| Formula | Symmetry | Case | experiment | Functional | Result |
|---|---|---|---|---|---|
| GaAl2P3 (gallium aluminum phosphide) | Imm2, #44 | same cell size and shape as GaAl2As3 | - | DFT-PBEsol | nearest-neighbor distance averaged over all atoms 2.457 angstrom; average P-site bond length (4 nearest neighbors) 2.458 angstrom |
| Cu | Fm-3m | - | shear modulus 48 GPa (polycrystal, 293 K), Young's modulus 130 GPa (soft), C11 168.4 GPa (fcc), C12 121.4 GPa (cubic, single crystal, 298 K), C44 75.6 GPa (cubic, single crystal), Poisson's ratio 0.35 (298 K) | EAM (force field) | Hill shear modulus 48.58 GPa; Young's modulus E in the Hill approximation 130.5 GPa; C11 170.4 GPa; C12 123.1 GPa; C44 78.28 GPa; polycrystalline Poisson's ratio ν (Hill average) 0.343 |
| LaPbAlTiO6 | F-43m | +1% uniaxial strain along [001] | - | MACE-MPA-0+D3(BJ) (machine-learned potential) | ΔE vs. the undeformed cell 0.813 meV atom⁻¹; axial stress under uniaxial loading (tensile positive) 2.225 GPa |
| TiN | Fm-3m | on the lattice of ZrN | unstrained TiN (cubic, Fm-3m): bulk modulus 325 GPa | PET-OMAD-S (machine-learned potential) | incompressibility 104 GPa |
| intermetallic RhPd | P4/mmm, #123 | -1.2% axial strain in the [110] direction | - | DFT-PBE | electronic density of states near the Fermi level (within about 0.2 eV) 1.916 states/eV per atom; mean Fermi speed 3.361 10⁵ m/s; ΔE vs. the undeformed cell 1.399 meV atom⁻¹; axial stress under uniaxial loading (tensile positive) -2.138 GPa |
| Sr4RhVO8 (strontium rhodium vanadium oxide) | P4/mmm, #123 | - | - | PBE+U | net magnetic moment μ 0.00 μB per atom |
| W | Im-3m | - | - | rVV10 | electronic density of states near the Fermi level (within about 0.2 eV) 0.447 states/eV per atom; mean Fermi speed 7.791 10⁵ m/s |
| Cs2HfS3 (cesium hafnium sulfide) | P2_1/m, #11 | -0.75% axial strain in the [001] direction | - | DFT-PBEsol | mean atomic volume 28.4 Å³ per atom |